Calculated properties

Crystal, Space group, System, Method, Remark, Result, observed
Pt2Si, P-62m, -, GGA-PBEsol, -, V/N 14.4 Å^3/atom, Pt2Si (I4/mmm): volume 15.49 Å³/atom (diffraction)
tetragonal Ca2TiNiO6, P4/mmm, -, LDA, -, calculated band gap E_g 0.00 eV, -
monoclinic Rb2Cr2O3F2, Cm, -, PBE+U, -, net spin moment 0.00 μB per atom, -
FePI, Pmn21, -, MACE-MPA-0 (machine-learned potential), doubtful: it relaxed to a cell whose proportions differ from the given one's by over 8%, formation energy per atom 0.07 eV atom⁻¹, -
RuSe2, Pnnm, -, LDA, -, calculated band gap E_g 0.64 eV, RuSe2 (Pa-3): band gap 0.9 eV
monoclinic Cd3Zn3S5Se, Cm, under biaxial strain of -0.5% in the (001) plane, PBE0@PBE, -, calculated band gap E_g 3.08 eV, -
monoclinic Cd3STe2, Cm, under biaxial strain of -1.2% in the (001) plane, GGA-PBE, -, strain energy 2.144 meV atom⁻¹; mean biaxial stress (tension positive) -0.814 GPa, -
hexagonal titanium (Ti), P6/mmm, -, r²SCAN, -, lowest ω_opt(Γ) (< 0 if imaginary) 154.4 cm-1, -
tetragonal Ba2TiSnO6, P4/mmm, under biaxial strain of +1.5% in the (001) plane, LDA, -, calculated band gap E_g 2.14 eV, -
BiSbSe3, -, "2D slab, -2% in-plane biaxial strain", r²SCAN, doubtful, IP 5.66 eV, -
orthorhombic HfZr2MoSi4, Pmmm, -, GGA-PBEsol, -, ρ 7.170 g cm⁻³; average nearest-neighbor distance 2.646 Å; lattice parameter a 3.736 Å; lattice parameter b 4.635 Å; unit cell dimension c 7.614 Å; mean bond length between the Mo site and its 4 nearest neighbours 2.613 Å, -
cubic hafnium silicate (HfSiO4), F-43m, lattice fixed to that of GeSiO4, PBE+rVV10L, -, electron effective mass m* 0.65 m_0, -
cubic MoCo2, Fd-3m, -, GGA-PBEsol, -, net spin moment 0.38 μB per atom, -
ScTaReZn, F-43m, -, MACE-MPA-0 (machine-learned potential), without LO-TO splitting, maximum zone-center phonon frequency (no LO-TO splitting) 219 cm-1, -
monoclinic Cd2NiTa2O8, C2/c, -, PBE+U, -, formation energy per atom -2.41 eV atom⁻¹, -
tetragonal strontium aluminum niobate (Sr2AlNbO6), P4/mmm, under uniaxial strain of +1.5% in the [100] direction, GGA-PBE, -, orientationally averaged effective hole mass (harmonic average) 1.270 m_0; strain energy 2.478 meV atom⁻¹; longitudinal stress in uniaxial tension (+) or compression (−) 4.130 GPa, -
TaMo2CrN4, P3m1, -, LDA, doubtful, DOS within ~0.2 eV of E_F 0.385 states/eV per atom, -
cubic Mg3ScAg4, Im-3m, -, GGA-PBEsol, doubtful: it includes the strain energy of another functional's geometry, formation energy per atom -0.21 eV atom⁻¹, -
monoclinic In5GaAs6, Cm, [001]–[010] shear strain: +4.5%, PET-MAD-S 1.6 (machine-learned potential), -, strain energy 4.946 meV atom⁻¹; tangential stress 1.337 GPa, -
hexagonal tantalum arsenide (TaAs), P6_3/mmc, -, GGA-PBE, -, V/N 17.5 Å^3/atom, -
BiSbTe3, -, "2D slab, +1.5% in-plane uniaxial strain perpendicular to the shortest lattice vector", GGA-PBEsol, -, calculated band gap E_g 0.69 eV, -
Pb2HfSnO6, Pmm2, -0.8% uniaxial strain along [100], HSE06@PBE, -, calculated band gap E_g 3.55 eV, -
monoclinic Na6SiWO8, P2, "+1% biaxial strain in (100), no Poisson relaxation", r²SCAN, -, electron effective mass m* 3.80 m_0, -
trigonal AlBN2, P3m1, -, GGA-PBE, -, calculated band gap E_g 4.19 eV, -
monoclinic NiCuAl2, P2/m, under biaxial strain of +1% in the (001) plane, GGA-PBEsol, -, maximum distance from Cu to its first-shell neighbors 2.737 Å; strain component in the direction normal to (001) -0.615 %, -
Mn3Co3AsP2, P-6, -, GGA-PBEsol, -, V/N 11.3 Å^3/atom, -
hexagonal PdCo5, P-6m2, under biaxial strain of -2.4% in the (11-20) plane, PET-OMat-S (machine-learned potential), -, V/N 11.4 Å^3/atom, -
monoclinic gallium(III) sulfide, Cc, -, MACE-MPA-0+D3(BJ) (machine-learned potential), -, V/N 21.7 Å^3/atom, "volume 21.34 Å³/atom (294 K, diffraction)"
LiMgF3, Pm-3m, -, PBE+D3(BJ), -, shear modulus (VRH average) 42.43 GPa; Hill-averaged Young's modulus 107.4 GPa; c11 164.3 GPa; c12 32.69 GPa; c44 31.39 GPa, -
rhombohedral InGaO3, R32, -, revPBE, -, calculated band gap E_g 1.16 eV, "InGaO3 (β-Ga2O3 type, C2/m): band gap 3.3 eV (approximate)"
GeSiP2Cl2, Pmm2, -, LDA, -, calculated band gap E_g 0.00 eV, -
trigonal In3P2As, P3m1, under biaxial strain of +1.5% in the (0001) plane, PET-OMat-S+D3(BJ) (machine-learned potential), -, strain energy 4.438 meV atom⁻¹; mean biaxial stress (tension positive) 1.789 GPa, -